DFT results

Calculations on Zr2S3Te in #31 with rev-vdW-DF2 yield a formation energy of -1.34 eV per atom.
With DFT-PBE, we obtain for a 2D slab of Mo2SeS3 (+0.8% biaxial strain in its plane) an ionization potential of 5.71 eV.
Calculations on LaCu2 in #191 with DFT (LDA) yield a density of states within about 0.2 eV of the Fermi level of 0.589 states/eV per atom and a mean Fermi velocity of 5.553 10⁵ m/s.
Calculations on Cu2InGaTe4 in #82 (+3% uniaxial strain along [001], other dimensions held) with DFT-PBEsol yield a uniaxial stress, positive in tension of 2.115 GPa.
Calculations on body-centered cubic wolfram with DFT-PBEsol yield a bulk modulus of 335 GPa. Measurements on W (Im-3m) find a bulk modulus of 311 GPa (bcc).
Calculations on PdNi in #166 with WC yield a net magnetic moment of 0.51 μB per atom.
Calculations on LaYO3 in P-3m1 (-3% biaxial strain in the (0001) plane) with PET-OMat-S (machine-learned potential) yield a volume of 14.8 Å³ per atom.
With GFN1-xTB (tight binding), we obtain for Ag5FBr4 in #139 a volume of 24.6 Å³ per atom.
Calculations on Sc2AgGeN4 in #187 with SevenNet-0 (machine-learned potential) yield a shear modulus (Hill average) of 36.47 GPa, a Young's modulus (Hill average) of 101.4 GPa, an elastic constant C11 of 204.0 GPa, an elastic constant C12 of 162.4 GPa, an elastic constant C13 of 110.9 GPa and an elastic constant C33 of 206.3 GPa.
Calculations on Ag3In in #164 (+2.4% biaxial strain in the (0001) plane, other dimensions held) with WC (remark: doubtful) yield a mean Fermi velocity of 11.29 10⁵ m/s.
Calculations on Zn4S2SeTe in #156 with HSE06@PBE yield a calculated band gap of 1.27 eV.
With HSE03, we obtain for ZrNb2Si3O12 in #1 a calculated band gap of 1.66 eV.
Calculations on Ba2Pd4PAs3 in #99 (+2% biaxial strain in the (110) plane) with PET-OMat-S (machine-learned potential) yield an energy relative to the unstrained cell of 4.531 meV/atom and a mean in-plane stress, positive in tension of 1.534 GPa.
Calculations on Si2C3 in #160 (at 6 GPa) with rSCAN yield a density of states within about 0.2 eV of the Fermi level of 0.120 states/eV per atom.
Calculations on Na2Ni2Si2O7 in #40 with PBE+U yield a formation energy of -2.36 eV per atom.
With PBE+SOC, we obtain for hafnium dioxide in #137 (at 8 GPa) a calculated smallest direct gap of 4.651 eV. Measurements on HfO2 (phase not stated) at ambient pressure find a smallest direct gap of 5.9 eV.
Calculations on LuRh3C in #221 with DFT-HSE06 yield a calculated band gap of 0.00 eV.
With DFT-PBEsol, we obtain for TaWMo6 in #6 (-0.5% biaxial strain in the (001) plane) a longest distance from Ta to its first shell of neighbours of 2.769 Å and a strain normal to the (001) plane of 0.483 %.
Calculations on Cu3Co in #123 with DFT-PBE yield a formation energy of 0.18 eV per atom.
Calculations on Ce2TiAlO6 in #123 with SevenNet-l3i5 (machine-learned potential) yield a bulk modulus of 184 GPa.
With DFT-r2SCAN, we obtain for half-Heusler HfNiSi a hole mass (harmonic mean over directions) of 0.639 m_e.
Calculations on LaRh2As2 in P4/nmm (+1.5% biaxial strain in the (001) plane, other dimensions held) with vdW-DF yield a calculated band gap of 0.00 eV. In the lab, unstrained LaRh2As2 (tetragonal CaBe2Ge2-type, P4/nmm) shows a band gap of 0 eV (metallic, no gap).
Calculations on Ag5CuSn2 in #25 (-1.5% uniaxial strain along [100]) with DFT-r2SCAN yield a volume of 18.0 Å³ per atom.
With DFT-PBEsol, we obtain for eta-Cu2In in #194 (remark: doubtful: it includes the strain energy of another functional's geometry) a formation energy of 0.06 eV per atom. Measurements on Cu2In (P63/mmc) find a formation enthalpy of -24 kJ/mol (η).